Simulation summary

AuS2Sc (R-3m, no. 166) | PET-OMat-S (machine-learned potential) | average volume per atom: 19.4 Å^3/atom
CsBe4As3 (P4/mmm), -3% uniaxial strain along [001] | mBEEF | average volume per atom: 18.6 Å^3/atom
Mo3Te4 (R-3), -0.8% biaxial strain in the (11-20) plane | DFT (PBEsol) | average volume per atom: 24.6 Å^3/atom; vs measured: unstrained Mo3Te4 (R-3): volume = 24.94 Å³/atom (293 K, diffraction)
C24H18N6 (P-1, no. 2), at 0.5 GPa | r2SCAN+D3(BJ) | average volume per atom: 9.3 Å^3/atom; vs measured: C24H18N6 (P-1) at ambient pressure: volume = 10.20 Å³/atom (298 K, diffraction)
HfS6TaZr (P3m1, no. 156) | r2SCAN+D3(BJ) | average volume per atom: 21.3 Å^3/atom
Li3SbS3 (R-3), +2% biaxial strain in the (0001) plane | MACE-MPA-0 (machine-learned potential) | average volume per atom: 21.4 Å^3/atom
HfO5SeZr (Pm, no. 6), -0.5% uniaxial strain along [010] | HSE06+D3 | average volume per atom: 13.4 Å^3/atom
Al3Fe4 (I4/mmm, no. 139) | EAM (force field) (remark: doubtful: it relaxed to a cell whose proportions differ from the given one's by over 8%) | average volume per atom: 13.3 Å^3/atom
B2Hf3N (P-3m1, no. 164), +2.4% uniaxial strain along [0001] | PET-OMat-S (machine-learned potential) | average volume per atom: 13.4 Å^3/atom
Ba2CuPt (P2_1/m, no. 11) | DFT (PBEsol) | average volume per atom: 29.1 Å^3/atom
Zr3AlO (Cmcm), +1% biaxial strain in the (001) plane | HSE12 | average volume per atom: 17.2 Å^3/atom
CoFeGaV (F-43m, no. 216) | MACE-MPA-0 (machine-learned potential) | average volume per atom: 11.8 Å^3/atom
Al8Ir (I4/mmm, no. 139) | WC | average volume per atom: 15.4 Å^3/atom
NiV (Pm-3m, no. 221) | SevenNet-0 (machine-learned potential) | average volume per atom: 11.8 Å^3/atom
CuPdSrZn (R3m, no. 160) | DFT (r2SCAN) | average volume per atom: 21.4 Å^3/atom
C4H5N3O5 (P-1, no. 2) | r2SCAN+D4 | average volume per atom: 9.4 Å^3/atom; vs measured: volume = 9.84 Å³/atom (170 K, diffraction)